Formula & Symmetry & Functional & Result & lab value \\
\hline
rhombohedral HI₂Pa & R3m & hybrid DFT (HSE06) & calculated smallest valence-to-conduction band separation at the same k-point 0.35 eV & - \\
tetragonal OSe₄Sr₅ & I4 & hybrid DFT (HSE06) & calculated smallest valence-to-conduction band separation at the same k-point 3.62 eV; calculated band gap in the presence of spin-orbit coupling 3.17 eV; calculated min. direct gap (incl. SOC) 3.49 eV & - \\
rhombohedral potassium scandium tin selenide K₃Sc₃SnSe₈ & R3̄m & r2SCAN+rVV10 & calculated smallest valence-to-conduction band separation at the same k-point 0.19 eV; calculated band gap in the presence of spin-orbit coupling 0.06 eV & - \\
monoclinic GeO₃Sr & P2₁/c & hybrid DFT (HSE06) & calculated smallest valence-to-conduction band separation at the same k-point 5.27 eV; calculated band gap in the presence of spin-orbit coupling 5.22 eV & GeO3Sr (cubic perovskite, Pm-3m): smallest direct gap = 3.5 eV, band gap = 2.8 eV \\
tetragonal CsF₈I & P4/nmm & hybrid DFT (HSE06) & calculated smallest valence-to-conduction band separation at the same k-point 4.09 eV; calculated band gap in the presence of spin-orbit coupling 4.08 eV; calculated min. direct gap (incl. SOC) 4.10 eV & - \\
cubic potassium lanthanum rhenium oxide K₂LaReO₆ & Fm3̄m & hybrid DFT (HSE06) & calculated smallest valence-to-conduction band separation at the same k-point 2.93 eV; calculated band gap in the presence of spin-orbit coupling 2.88 eV; calculated min. direct gap (incl. SOC) 2.91 eV & - \\
Ca4BiI5 & C2/m & hybrid DFT (HSE06) & calculated smallest valence-to-conduction band separation at the same k-point 2.01 eV; calculated band gap in the presence of spin-orbit coupling 1.68 eV; calculated min. direct gap (incl. SOC) 1.76 eV & - \\
Ba3IrO6 & C2/m & hybrid DFT (HSE06) & calculated smallest valence-to-conduction band separation at the same k-point 2.05 eV & - \\